DFT results

Nb6Mo3W (space group Amm2, orthorhombic)
functional: SG4
volume per atom: 16.6 Å3/atom

GaAl3N4 (space group P-4m2), -2.4% biaxial strain in the (001) plane
functional: PBEsol
volume per atom: 10.5 Å3/atom

In4NP3 (space group R3m), +3% biaxial strain in the (0001) plane
functional: HSE06
volume per atom: 24.0 Å3/atom

Ga2AlN3 (space group I-4m2), -0.8% uniaxial strain along [110]
functional: r2SCAN
volume per atom: 11.1 Å3/atom

Na4AlInI6 (space group C2/m)
functional: r2SCAN+SOC
volume per atom: 36.1 Å3/atom

CsAgH2I4 (space group I422, tetragonal)
functional: r2SCAN+D4
volume per atom: 33.6 Å3/atom

IrRhCu2 (space group P4mm)
functional: HSE06
volume per atom: 13.0 Å3/atom

TiVGe (space group P-62m, hexagonal)
functional: SevenNet-0 (machine-learned potential)
volume per atom: 15.2 Å3/atom

PdTeSe (space group Pmn21, orthorhombic)
functional: PET-MAD-S 1.6 (machine-learned potential)
volume per atom: 23.6 Å3/atom

BaLa2Se3 (space group P-3m1)
functional: r2SCAN
volume per atom: 30.7 Å3/atom

Nb2V3Ni (space group R-3m)
functional: vdW-DF2
volume per atom: 15.4 Å3/atom

BaPdZn2 (space group R-3m, rhombohedral), +3.6% (0001) biaxial strain
functional: LDA
volume per atom: 23.5 Å3/atom

Ta2TiMo3 (space group P4/mmm)
functional: LAK
volume per atom: 17.1 Å3/atom

Au2HgSiS2Se2 (space group C2, monoclinic)
functional: rev-vdW-DF2
volume per atom: 23.9 Å3/atom

Gd5YAg4Al2 (space group I4/mmm, tetragonal)
functional: PBEsol
volume per atom: 23.3 Å3/atom

CaLa2Ga3 (space group P4/mmm, tetragonal)
functional: BEEF-vdW
volume per atom: 26.7 Å3/atom

MgTiPd2 (space group Fm-3m, cubic)
functional: r2SCAN
volume per atom: 15.6 Å3/atom

LuRu (space group Pm-3m, cubic)
functional: rev-vdW-DF2
volume per atom: 18.1 Å3/atom
experiment: volume 18.45 Å³/atom (diffraction)

Zr2NbCo2 (space group Immm), +2.4% biaxial strain in the (001) plane
functional: r2SCAN
volume per atom: 17.3 Å3/atom

NbVB4 (space group Pmmm, orthorhombic), (1,1) superlattice
functional: mBEEF
volume per atom: 8.5 Å3/atom

Sb2S2Te (space group R-3m, rhombohedral), +0.75% (0001) biaxial strain
functional: optB86b-vdW
volume per atom: 27.0 Å3/atom

Ni6SnAs (space group P4/mmm)
functional: N12
volume per atom: 11.7 Å3/atom

HgSnAsSb (space group R3m)
functional: LDA
volume per atom: 30.0 Å3/atom

Cd2SSe (space group I41/amd, tetragonal), -1.5% (001) biaxial strain
functional: PBEsol
volume per atom: 20.6 Å3/atom